Simulation summary

1. KPrBi6 (#225): DFT-r2SCAN atomic volume 31.4 Å³/atom
2. BaBiAs2 (#12): DFT-r2SCAN atomic volume 31.3 Å³/atom
3. barite-type RbClO4: DFT-HSE06 atomic volume 17.6 Å³/atom [measured: volume = 16.82 Å³/atom (diffraction)]
4. P (#220): r2SCAN+rVV10 atomic volume 16.8 Å³/atom [measured: P (Cmce): volume = 19.03 Å³/atom (293 K, diffraction)]
5. NaSbO3 (#62): DFT-r2SCAN atomic volume 12.6 Å³/atom [measured: volume = 11.21 Å³/atom (diffraction)]
6. Li5V3O8 (R-3m): DFT-r2SCAN atomic volume 8.4 Å³/atom
7. HfONH (#62): r2SCANh atomic volume 9.3 Å³/atom
8. Rb2Pd3S4 (#69): r2SCAN+rVV10 atomic volume 24.1 Å³/atom
9. Ba2CoSbO6 (#139): r2SCAN+U atomic volume 13.4 Å³/atom
10. CuBeN (#139): DFT-HSE06 atomic volume 9.8 Å³/atom
11. C3O3N3Cl3 (#155): r2SCAN+D4 atomic volume 16.9 Å³/atom
12. RaBaFeWO6 (#131): r2SCAN+U atomic volume 13.9 Å³/atom